Simulation summary

| Formula | Space group | System | Method | Remark | Result | experiment |
|---|---|---|---|---|---|---|
| ordered In₀.₅Ga₀.₅Se | I4/mcm | on the lattice of InGaTe2 | DFT-PBEsol | doubtful | lowest ω_opt(Γ) (< 0 if imaginary) -40.13 1/cm | - |
| MnP-type NiGe | - | - | DFT (r2SCAN) | - | a-axis lattice constant 5.283 angstrom; b 3.465 angstrom; c-axis lattice parameter 5.810 angstrom; volumetric mass density 8.201 g/cm³; average nearest-neighbour interatomic distance 2.324 angstrom; shortest Ni nearest-neighbour distance 2.324 angstrom | a = 5.4, b = 3.45, c = 5.85 Å (powder, X-ray diffraction, on the paper's own axes) |
| TaRuCoPt | P2/m | - | r²SCAN+rVV10 | - | electronic density of states near the Fermi level (within about 0.4 eV) 0.637 states/eV per atom | - |
| Pt₃Au₆ZnHg₂ | Cmm2 | +2% biaxial strain in the (100) plane, other dimensions held | PET-OMat-S (machine-learned potential) | without LO-TO splitting | top zone-centre optical mode 161 1/cm | - |